Simulation summary

We ran GGA-PBEsol on CaTl (space group R$\bar{3}$m) and found that its elastic constant C33 is 81.03 GPa, its elastic constant C44 is 18.36 GPa, its Poisson's ratio (Hill average) is 0.260, its longitudinal speed of sound in a polycrystal is 2.996 km/s, its transverse speed of sound in a polycrystal is 1.706 km/s and its elastic Debye temperature is 186.4 K.
We ran GGA-PBEsol on WMo$_{2}$Ru (space group Fm$\bar{3}$m) and found that its bulk modulus is 298 GPa.
When β-Mg$_{3}$As$_{2}$ (space group P$\bar{3}$m1) is calculated with GW (G0W0@PBE), the theoretical band gap is 1.4 eV. In experiments on Mg3As2 (cubic, Ia-3), the band gap is 2.6 eV.
When Si-II is calculated with PET-OMat-S (machine-learned potential), the volume is 15 Å³ per atom. When Si (Fd-3m) is measured, the volume is 20.02 Å³/atom (diffraction).
We ran GGA-PBEsol on Al$_{2}$PAs (space group R$\bar{3}$m) and found that its bulk modulus is 98 GPa.
We ran GGA-PBEsol on B1 HfC and found that its density of states within about 0.2 eV of the Fermi level is 0.144 states/eV per atom, its Drude plasma energy (mean over directions) is 3.541 eV and its resistivity times mean free path, ρλ (mean over directions) is 27.29 10⁻¹⁶ Ω m².
When SrRh$_{2}$P$_{2}$ (space group I4/mmm) is calculated with GGA-PBEsol, the density of states within about 0.2 eV of the Fermi level is 0.584 states/eV per atom, the shear modulus (Hill average) is 43.45 GPa, the Young's modulus (Hill average) is 113.2 GPa, the elastic constant C11 is 200.1 GPa, the elastic constant C12 is 83.84 GPa and the elastic constant C13 is 65.68 GPa.
We ran WC on L1₁-ordered PtCu and found that its density of states within about 0.2 eV of the Fermi level is 0.411 states/eV per atom and its mean Fermi velocity is 7.652 10⁵ m/s.
When vacancy-ordered double perovskite Rb2SnCl6 (space group Fm-3m) (at 1.5 GPa) is calculated with PET-OMat-S (machine-learned potential), the volume is 28 Å³ per atom. As measured, Rb2SnCl6 (Fm-3m) at ambient pressure has a volume of 28.94 Å³/atom (diffraction).
When T2-MgAl$_{2}$C$_{2}$ (+1.6% biaxial strain parallel to (11$\bar{2}$0), zero out-of-plane strain) is calculated with PET-OMat-S (machine-learned potential), the energy relative to the unstrained cell is 5.488 meV/atom and the mean in-plane stress, positive in tension is 4.771 GPa.
We ran PBE0@PBE on cubic BAs (space group F$\bar{4}$3m) and found that its theoretical band gap is 2.5 eV. In the lab, it shows a band gap of 1.82 eV (cubic (zinc blende), single crystal, 300 K, UV-visible absorption).
When delafossite AgGaO$_{2}$ (space group R$\bar{3}$m) is calculated with DFT-LDA (remark: doubtful: it includes the strain energy of another functional's geometry), the formation energy is -1.5 eV per atom.
We ran optB88-vdW on AlBN$_{2}$ (space group P$\bar{4}$m2) and found that its volume is 8 Å³ per atom.
We ran MACE-MPA-0 (machine-learned potential) on TiTaB$_{2}$ (space group P4/mmm) and found that its volume is 12 Å³ per atom.
When In$_{4}$SbAs$_{3}$ (space group P$\bar{4}$3m) is calculated with GGA-PBEsol, the volume is 30 Å³ per atom.
When antifluorite Na$_{2}$O (ε_[001] = -1%, uniaxial) is calculated with LAK, the energy relative to the unstrained cell is 0.379 meV/atom and the uniaxial stress, positive in tension is -0.926 GPa.
We ran mBJ on Li$_{3}$As (space group P6$_{3}$/mmc) (ε_[0001] = +1%, uniaxial) and found that its theoretical smallest direct gap is 2.538 eV.
When wurtzite GaN (under an applied pressure of 9 GPa) is calculated with GGA-PBEsol, the lattice constant a is 3.137 Å, the lattice constant c is 5.113 Å, the density is 6.380 g/cm³, the mean distance to the nearest neighbour is 1.918 Å, the shortest distance from N to its first shell of neighbours is 1.918 Å and the longest distance from N to its first shell of neighbours is 1.925 Å. Measurements on GaN (P63mc) at ambient pressure find a = 3.189, c = 5.186 Å (300 K). Measurements on GaN (hexagonal, P63mc) at ambient pressure find a density of 6.1 g/cm³ (293 K).
We ran SevenNet-l3i5 (machine-learned potential) on Ba$_{2}$NCl (space group R$\bar{3}$m) and found that its volume is 29 Å³ per atom.
We ran DFT-LDA on TaSiC2 (space group P-4m2) and found that its density of states within about 0.2 eV of the Fermi level is 0.511 states/eV per atom, its mean Fermi velocity is 4.131 10⁵ m/s, its Drude plasma energy (mean over directions) is 4.675 eV, its Drude plasma energy (in the basal plane) is 5.062 eV, its Drude plasma energy (along c) is 3.783 eV and its resistivity times mean free path, ρλ (mean over directions) is 10.80 10⁻¹⁶ Ω m².
When Pt$_{2}$GeSi (space group P4mm) is calculated with GGA-PBEsol, the resistivity at 300 K is 12 μΩ cm.
When zinc blende GaSb (space group F$\bar{4}$3m) (-1% (001) biaxial strain) is calculated with PET-MAD-S 1.6 (machine-learned potential), the energy relative to the unstrained cell is 1.324 meV/atom and the mean in-plane stress, positive in tension is -0.759 GPa.
We ran PET-MAD-S 1.6 (machine-learned potential) on TiMo$_{2}$Pt (space group P4$_{2}$/mmc) and found that its lowest optical phonon at the zone centre (negative if imaginary) is 56.84 cm⁻¹.
When HfTiC (space group Cmmm) is calculated with PET-MAD-S 1.6 (machine-learned potential), the lowest optical phonon at the zone centre (negative if imaginary) is 46.66 cm⁻¹.
When cassiterite (SnO$_{2}$) (-2.4% (001) biaxial strain) is calculated with DFT-LDA, the volume is 11 Å³ per atom. As measured, unstrained SnO2 (P42/mnm) has a volume of 11.91 Å³/atom (diffraction).
When FeSeS (space group P2/m) ((1,1) superlattice) is calculated with GGA-PBEsol, the formation energy is -0.5 eV per atom.
When rhombohedral Al$_{4}$C$_{3}$ (-1% (0001) biaxial strain) is calculated with GGA-PBEsol, the volume is 11 Å³ per atom. Experimentally, unstrained Al4C3 (R-3m) has a volume of 11.42 Å³/atom (diffraction).
When fcc Al (under an applied pressure of 6 GPa) is calculated with r²SCAN, the resistivity at 300 K is 2 μΩ cm. As measured, Al (Fm-3m) at ambient pressure has a resistivity of 2.8 μΩ cm (bulk value).
We ran GGA-PBEsol on AgBiTe$_{2}$ (space group R$\bar{3}$m) and found that its formation energy is -0.1 eV per atom.
We ran GGA-PBEsol on B2 BePd and found that its elastic constant C44 is 88.97 GPa, its Drude plasma energy (mean over directions) is 7.100 eV, its resistivity times mean free path, ρλ (mean over directions) is 7.783 10⁻¹⁶ Ω m², its Poisson's ratio (Hill average) is 0.334, its longitudinal speed of sound in a polycrystal is 5.740 km/s and its transverse speed of sound in a polycrystal is 2.866 km/s.
When LiBGeS$_{4}$ (space group I$\bar{4}$) is calculated with r²SCAN+D3(BJ), the theoretical smallest direct gap is 3.361 eV.
We ran GGA-PBEsol on Pd (space group Fm-3m) and found that its bulk modulus is 206 GPa. When it is measured, the bulk modulus is 190.9 GPa (fcc).